Calculated properties

zinc-blende GaP by PBEsol => heat of formation -0.4 eV per atom [experimental value: formation enthalpy = -100 kJ/mol, or -0.53 eV/atom (298 K, thermochemical tables)]
GdFeO3 in Pnma by LDA => heat of formation -2.7 eV per atom [experimental value: formation enthalpy = -1360 kJ/mol (298.15 K, solid-state electrochemical cells and DSC)]
L21 Ru2VSi by LDA => heat of formation -0.6 eV per atom
Cs2HgCl4 in Pnma by B3LYP => heat of formation -1.6 eV per atom
ZnCo2O4 in Fd-3m by LAK => heat of formation -1.6 eV per atom
phenakite (Be2SiO4) by PBE0 => heat of formation -2.9 eV per atom [experimental value: formation enthalpy = -2159 kJ/mol (298 K)]
orthorhombic Cu2ZnSiS4 by optB86b-vdW => heat of formation -0.6 eV per atom
Ni2MnGa in Fm-3m by optB88-vdW => heat of formation -0.3 eV per atom [experimental value: formation enthalpy = -119.2 kJ/mol (298 K, direct reaction calorimetry)]
rhombohedral Sb2Te3 in R-3m by r2SCAN0 => heat of formation -0.1 eV per atom [experimental value: formation enthalpy = -56.5 kJ/mol (rhombohedral, 298 K)]
zinc-blende ZnSe, with r2SCAN cell and atomic positions by RPA => heat of formation -0.9 eV per atom [experimental value: formation enthalpy = -163 kJ/mol (298 K)]
galena (PbS) by vdW-DF3-opt2 => heat of formation -0.6 eV per atom [experimental value: formation enthalpy = -100 kJ/mol (298 K)]
full-Heusler Pd2HfGa by optB88-vdW => heat of formation -0.7 eV per atom